DFT results

orthorhombic SnPd2Ge (#31) / PET-OMAD-S (machine-learned potential) / atomic volume 17.3 Å3/atom
tetragonal Sn3CuO4 (#107) / rev-vdW-DF2 / atomic volume 17.4 Å3/atom
monoclinic Al3Ga3NiCoPt2 (#6) / LDA / atomic volume 14.3 Å3/atom
Cd2SeS (P-4m2) / PBEsol / atomic volume 26.5 Å3/atom
orthorhombic TiSiO4 (#65) / PBE / atomic volume 9.4 Å3/atom
tetragonal Zn2Mg3O5 (#139) / MACE-MPA-0 (machine-learned potential) / atomic volume 9.9 Å3/atom
Zr4C3N (Pm-3m) / MACE-MPA-0 (machine-learned potential) / atomic volume 12.9 Å3/atom
tetragonal RuWO4 (#113) / r²SCAN / atomic volume 10.8 Å3/atom
monoclinic AlSc2N3 (#12) / MACE-MPA-0 (machine-learned potential) / atomic volume 10.6 Å3/atom
monoclinic In2Si2O7 (#12) / PBEsol / atomic volume 12.1 Å3/atom; vs observed: volume 11.89 Å³/atom (300 K, diffraction)
monoclinic In4Se3S (#12) / r2SCAN+D3(BJ) / atomic volume 28.9 Å3/atom
trigonal Al2ScLaO6 (#164) / MACE-MPA-0 (machine-learned potential) / atomic volume 12.0 Å3/atom
hexagonal Ag3Ca3As2P (#190) / PET-OMat-S (machine-learned potential) / atomic volume 21.3 Å3/atom
Y4HfZrO10 (Amm2) / PBE / atomic volume 15.8 Å3/atom
Ge3N4 (I-43d) / BLYP / atomic volume 12.3 Å3/atom
MgCdS2 (Cm) / LDA / atomic volume 23.5 Å3/atom
monoclinic Zn2Hg2SeSTe2 (#6) / PET-MAD-S 1.6 (machine-learned potential) / atomic volume 27.9 Å3/atom
hcp Tc (P63/mmc) / PBEsol / atomic volume 14.0 Å3/atom; vs observed: volume 14.30 Å³/atom (diffraction)
rhombohedral ZnCdO2 (#160) / PBE+D3(BJ) / atomic volume 14.3 Å3/atom
hexagonal GaZnAu (#189) / r²SCAN / atomic volume 16.7 Å3/atom
Ga5AsSb4 (I-4m2) / PET-MAD-S 1.6 (machine-learned potential) / atomic volume 27.6 Å3/atom
rhombohedral Mo6W (#148) / PBEsol / atomic volume 15.4 Å3/atom
rhombohedral In2GeCl3I3 (#160) / PBE (remark: doubtful) / atomic volume 36.6 Å3/atom
monoclinic ZnNa2GeO4 (#12) / PBE / atomic volume 10.8 Å3/atom; vs observed: ZnNa2GeO4 (Pc): volume 13.26 Å³/atom (diffraction)